1. B2 CoFe (Pm-3m, No. 221): WC magnetic moment 2.22 μ_B/atom [measured: saturation moment per atom 2.42 μB (magnetization)]
2. hexagonal FeNiGe, +2.4% (11-20) biaxial strain: PBE magnetic moment 0.81 μ_B/atom
3. Cu3Mn2Sb4 (P6_3/mmc, No. 194): PBE magnetic moment 0.56 μ_B/atom
4. CdI2-type FeBr2 (P-3m1), +1% uniaxial strain along [11-20]: LDA magnetic moment 1.33 μ_B/atom [measured: unstrained FeBr2 (P-3m1): saturation moment per atom 1.416 μB (in a saturating field, 4.2 K, magnetization above the metamagnetic transition at 3.15 T)]
5. Pd3Fe (Pm-3m, No. 221), in the unit cell of Ni3Fe: PBEsol magnetic moment 0.93 μ_B/atom [measured: unstrained Pd3Fe (Cu3Au type (L1_2), Pm-3m): saturation moment per atom 0.975 μB]
6. Sn2HfRuO6 (P4/mmm, No. 123), at a pressure of 8 GPa: PBEsol magnetic moment 0.09 μ_B/atom
7. MnBi2Te4 (R-3m, No. 166), uniaxial strain ε = +1.5% along [11-20]: PBE+D3(BJ) (remark: not the ground state) magnetic moment 0.71 μ_B/atom
8. L12 Fe3Pt: PBEsol magnetic moment 2.02 μ_B/atom [measured: saturation moment per atom 2.15 μB]
9. Y2Mn2N3Cl3 (P-6m2, No. 187): PBE magnetic moment 0.72 μ_B/atom
10. CoNbO2F2 (C2/c): r²SCAN magnetic moment 0.33 μ_B/atom
11. Mn2AlGa2 (Cmmm): PBE magnetic moment 1.08 μ_B/atom
12. SrCaRu2O6 (I-42m): PBEsol magnetic moment 0.32 μ_B/atom
13. KFeTi2F11 (C2/m): PBE+U magnetic moment 0.27 μ_B/atom
14. InFePBr (P4mm, No. 99): rev-vdW-DF2 magnetic moment 0.55 μ_B/atom
15. hexagonal cesium manganese trifluoride (P6_3/mmc, No. 194): r²SCAN magnetic moment 0.00 μ_B/atom
16. antiperovskite Mn3PdN: r²SCAN (remark: not the ground state) magnetic moment 2.28 μ_B/atom
17. strontium nickel molybdate (Fm-3m, No. 225), -1% (001) biaxial strain: PBEsol magnetic moment 0.20 μ_B/atom
18. Ca2MnNbO6 (P4/mmm, No. 123): PBE magnetic moment 0.36 μ_B/atom
19. LiMnF4 (I4_1/amd, No. 141): PBE+U (remark: not the ground state) magnetic moment 0.67 μ_B/atom
20. Mg3MnTe4 (P-4m2, No. 115), +2.25% (001) biaxial strain: PBE magnetic moment 0.00 μ_B/atom
21. Zn2FeO6, nanosheet: PBE magnetic moment 0.00 μ_B/atom
22. Sr2ScReO6 (Fm-3m, No. 225), +0.75% (001) biaxial strain: r²SCAN (remark: doubtful) magnetic moment 0.20 μ_B/atom
23. manganese bismuth (P6_3/mmc, No. 194), ↑↓↑↓ spin stacking of (10-10) planes: RPBE magnetic moment 0.00 μ_B/atom [measured: MnBi (NiAs type, low-temperature phase, P63/mmc): saturation moment per atom 1.92 μB]
24. tetracobalt nitride (P-43m, No. 215): PBEsol magnetic moment 0.70 μ_B/atom
25. antiperovskite Fe3ZnC: PBEsol magnetic moment 0.81 μ_B/atom
26. VReSe4 (P-6m2, No. 187): vdW-DF2 magnetic moment 0.20 μ_B/atom
27. AgMnCrF6 (P321): PBE+U magnetic moment 0.89 μ_B/atom
28. MnFeP2S6, nanosheet: optB86b-vdW magnetic moment 0.78 μ_B/atom
29. LiCoF4 (I41/amd): PBE0 magnetic moment 0.67 μ_B/atom
30. CrMoN2 (P4/mmm, No. 123), in the unit cell of CrNbN2: PBEsol magnetic moment 0.48 μ_B/atom
31. Ba2VRuO6 (P4/mmm), +1.2% shear strain between [100] and [001]: LDA (remark: doubtful) magnetic moment 0.09 μ_B/atom
32. BaSrNiO3 (Imm2), at 3 GPa: PBE magnetic moment 0.02 μ_B/atom